DFT results

1. SrFeOS [Pmmm]: PET-OMat-S (machine-learned potential) (remark: doubtful: it relaxed to a cell whose proportions differ from the given one's by over 8%; without LO-TO splitting) highest Γ-point phonon frequency 389 cm⁻¹
2. ordered Ge0.5Si0.5C [P-6m2]: rev-vdW-DF2 (remark: without LO-TO splitting) highest Γ-point phonon frequency 910 cm⁻¹
3. Bi2SeTe2, 2D slab: PET-MAD-S 1.6 (machine-learned potential) (remark: without LO-TO splitting) highest Γ-point phonon frequency 165 cm⁻¹
4. Sn3Sb4 [P6_3/m]: DFT (LDA) (remark: without LO-TO splitting) highest Γ-point phonon frequency 175 cm⁻¹
5. GeSi3 [P2/m]: Tersoff (force field) (remark: without LO-TO splitting) highest Γ-point phonon frequency 523 cm⁻¹ [expt.: Si0.75Ge0.25 (diamond-type random alloy, Fd-3m): highest zone-centre phonon = 502 cm⁻¹ (film, 300 K, Raman scattering)]
6. GeSSe [C2]: PET-OMAD-S (machine-learned potential) (remark: without LO-TO splitting) highest Γ-point phonon frequency 328 cm⁻¹
7. GeS, 2D slab: DFT-PBEsol (remark: without LO-TO splitting) highest Γ-point phonon frequency 330 cm⁻¹
8. ordered Sn0.5Si0.5O2 [Cmmm], +2.25% [100]/[010] shear strain: PET-OMat-S (machine-learned potential) (remark: without LO-TO splitting) highest Γ-point phonon frequency 793 cm⁻¹
9. GaSb, 2D slab: DFT (LDA) (remark: without LO-TO splitting) highest Γ-point phonon frequency 190 cm⁻¹
10. CuCo2 [P-3m1]: PET-OMat-S (machine-learned potential) (remark: without LO-TO splitting) highest Γ-point phonon frequency 284 cm⁻¹
11. EuGeSb2 [P3m1]: SevenNet-l3i5 (machine-learned potential) (remark: doubtful: it relaxed to a cell whose proportions differ from the given one's by over 8%; without LO-TO splitting) highest Γ-point phonon frequency 217 cm⁻¹
12. Cs2TaNbO6 [Pmm2]: SevenNet-l3i5 (machine-learned potential) (remark: without LO-TO splitting) highest Γ-point phonon frequency 862 cm⁻¹
13. Co3Ni2Si10 [C2/m]: PET-OMat-S (machine-learned potential) (remark: without LO-TO splitting) highest Γ-point phonon frequency 387 cm⁻¹
14. Li2GaAlGe2 [R3m], +3.6% [11-20]/[0001] shear strain: SevenNet-l3i5+D3(BJ) (machine-learned potential) (remark: without LO-TO splitting) highest Γ-point phonon frequency 349 cm⁻¹
15. AuPdIn8 [C222]: MACE-MPA-0 (machine-learned potential) (remark: without LO-TO splitting) highest Γ-point phonon frequency 141 cm⁻¹
16. SrPbTi2O6 [Pmm2]: MACE-MPA-0 (machine-learned potential) (remark: without LO-TO splitting) highest Γ-point phonon frequency 744 cm⁻¹
17. LiCu3O8 [Amm2]: DFT-PBEsol (remark: without LO-TO splitting) highest Γ-point phonon frequency 828 cm⁻¹
18. trigonal Te, under uniaxial strain of +3.6% in the [0001] direction, other dimensions fixed: PBE+D3(BJ) (remark: without LO-TO splitting) highest Γ-point phonon frequency 122 cm⁻¹ [expt.: unstrained Te (trigonal, P3121): highest zone-centre phonon = 140 cm⁻¹ (300 K, Raman scattering)]
19. hcp Ni [P63/mmc]: EAM (force field) (remark: without LO-TO splitting) highest Γ-point phonon frequency 289 cm⁻¹
20. TiNbCN [P4/mmm]: PET-OMat-S (machine-learned potential) (remark: without LO-TO splitting) highest Γ-point phonon frequency 611 cm⁻¹
21. LaAgTi2O6 [P4/mmm]: MACE-MPA-0 (machine-learned potential) (remark: without LO-TO splitting) highest Γ-point phonon frequency 731 cm⁻¹
22. La2YLuO6 [P3m1]: SevenNet-l3i5 (machine-learned potential) (remark: without LO-TO splitting) highest Γ-point phonon frequency 547 cm⁻¹
23. Ca3Pt3CdPb [R-3m]: DFT-PBE (remark: without LO-TO splitting) highest Γ-point phonon frequency 270 cm⁻¹
24. CdS [P6_3/mmc]: DFT-PBEsol (remark: without LO-TO splitting) highest Γ-point phonon frequency 264 cm⁻¹ [expt.: CdS (F-43m): highest zone-centre phonon = 246 cm⁻¹ (film, 4.1 nm, 100 K, in situ resonant Raman)]
25. AlIn2GaO6 [R3]: MACE-MPA-0 (machine-learned potential) (remark: without LO-TO splitting) highest Γ-point phonon frequency 629 cm⁻¹
26. BaPbSn2O6 [Amm2], +1% biaxial strain in the (001) plane, other dimensions held: PET-OMAD-S+D3(BJ) (machine-learned potential) (remark: without LO-TO splitting) highest Γ-point phonon frequency 668 cm⁻¹
27. C [Fd-3m], -2% biaxial strain in the (001) plane: PBE+D3(BJ) (remark: without LO-TO splitting) highest Γ-point phonon frequency 1357 cm⁻¹ [expt.: unstrained C (diamond, Fd-3m): highest zone-centre phonon = 1332 cm⁻¹ (single crystal, T2g, Raman)]
28. BaTaO3 [Pm-3m]: DFT-PBEsol (remark: without LO-TO splitting) highest Γ-point phonon frequency 563 cm⁻¹
29. RbBrF6 [R-3], using the CsBrF6 cell parameters: SevenNet-l3i5 (machine-learned potential) (remark: without LO-TO splitting) highest Γ-point phonon frequency 530 cm⁻¹ [expt.: unstrained RbBrF6 (R-3): highest zone-centre phonon = 564 cm⁻¹ (powder, Raman spectroscopy at room temperature)]
30. HfTe2 [P-3m1], using the PdTe2 cell parameters: PBE+D3(BJ) (remark: without LO-TO splitting) highest Γ-point phonon frequency 203 cm⁻¹
31. ordered Sc0.5In0.5N [P4/mmm], ε_[110] = +3.6%, uniaxial: DFT-PBE (remark: without LO-TO splitting) highest Γ-point phonon frequency 509 cm⁻¹
32. Sc4ZnPb [P-6m2]: SevenNet-0 (machine-learned potential) (remark: without LO-TO splitting) highest Γ-point phonon frequency 200 cm⁻¹